Formula; Space group; Case; lab value; Method; Remark; Volume [Å³ per atom]
HfTi3CN; Amm2; -; -; SOGGA; -; 13.1
TaRhAuMn; I-4m2, No. 119; -; -; r²SCAN; -; 15.4
SnSi3CGe3; Pmm2, No. 25; -; -; HSE; -; 19.7
TiMo2Ir; F-43m, No. 216; -; -; r²SCAN; -; 15.2
Cd3HgSn4Se4; P3m1; -; -; HSE; doubtful: this method may have relaxed the cell to another structure than the given one; 29.4
In2SnPb; I-4m2, No. 119; uniaxial strain ∥ [010]: +2%; -; HSE; -; 28.1
L12 Ni3Mn; Pm-3m; -; volume 11.60 Å³/atom (diffraction); LAK; -; 11.9
Mg3ZnO4; Pm-3m, No. 221; -; -; rigid-ion Morse (force field); -; 9.4
Sr3Ga3Ge2SbO14; P321, No. 150; -; -; MACE-MPA-0 (machine-learned potential); -; 14.1
SrAgBi; P63/mmc, No. 194; -; volume 29.10 Å³/atom (diffraction); SCAN; -; 29.7
Sr4Sc4In3Ga; I4mm; +2% uniaxial strain along [110]; -; PET-OMat-S (machine-learned potential); -; 32.1
MgSe; P42/mnm; at 3 GPa; -; r²SCAN; -; 25.6
RuSe2; P42/mnm; -; RuSe2 (Pa-3): volume 17.41 Å³/atom (diffraction); WC; -; 20.4
SrLu2S2H4; I4/mmm, No. 139; uniaxial strain ∥ [100]: +1%; -; HSE; -; 14.7
Ni2In3; P-3m1; +1% biaxial strain in the (11-20) plane; unstrained Ni2In3 (P-3m1): volume 17.65 Å³/atom (diffraction); r²SCAN; -; 17.8
PtN2O2; R-3m, No. 166; (0001) in-plane biaxial strain of +4.5%; -; MACE-MPA-0+D3(BJ) (machine-learned potential); doubtful: it relaxed to a cell whose proportions differ from the given one's by over 8%; 15.9
In2AsSb; I-42d; -; -; optB88-vdW; -; 33.3
Mg2ZnN2; I4/mmm, No. 139; uniaxial strain ∥ [100]: +1%; -; PET-OMAD-S (machine-learned potential); -; 11.9
SrScGa; P4/nmm, No. 129; -; -; GGA-PBEsol; -; 27.7
ScAl3N4; Amm2, No. 38; -; -; PET-MAD-S 1.6 (machine-learned potential); -; 11.4
GaAl2BN4; I-42m, No. 121; (001) in-plane biaxial strain of -3%; -; PBEsol+D3(BJ); -; 9.0
silver gallate; I-42d, No. 122; -; AgGaO2 (Pna21): volume 13.59 Å³/atom (293 K, diffraction); r²SCAN; -; 13.5
In2PdNi; P4/mmm, No. 123; -; -; HISS; -; 16.2
PbSnSe2; P4/mmm, No. 123; (001) in-plane biaxial strain of -1.6%; -; r²SCAN; -; 27.6